Computed values

r2SCAN+rVV10 gives spinel CdAl2S4 (Fd-3m) a volume per atom of 19.3 A^3/atom. When CdAl2S4 (I-4) is measured, the volume is 22.82 Å³/atom (diffraction). LDA gives NaLuS2 (R-3m) a volume per atom of 20.3 A^3/atom. Experimentally, NaLuS2 (R-3m) has a volume of 21.69 Å³/atom (300 K, diffraction).